DFT results

gallium aluminum telluride (GaAl2Te3) [C2/m, #12], light: sun, lifetime: 1, gap: HSE06, bands: semilocal | HSE06, with r2SCAN's spin-orbit correction | calculated band gap in the cell: 2.11 eV
ordered Cd0.5Zn0.5Se [P-4m2, #115], light: sun, lifetime: 1, gap: HSE06, bands: semilocal | HSE06, with r2SCAN's spin-orbit correction | calculated band gap in the cell: 1.77 eV [experiment: Cd0.5Zn0.5Se (alloy, F-43m): band gap 2.1 eV (experimental value quoted from Adachi's 2009 compilation)]
CsSnSbTe3 [P21/m, #11], light: sun, lifetime: 1, gap: G0W0, bands: semilocal | G₀W₀@r2SCAN, with r2SCAN's spin-orbit correction | calculated band gap in the cell: 1.14 eV
CdInAsS [Pca21, #29], light: sun, lifetime: 1, gap: HSE06, bands: semilocal | HSE06, with r2SCAN's spin-orbit correction | calculated band gap in the cell: 1.18 eV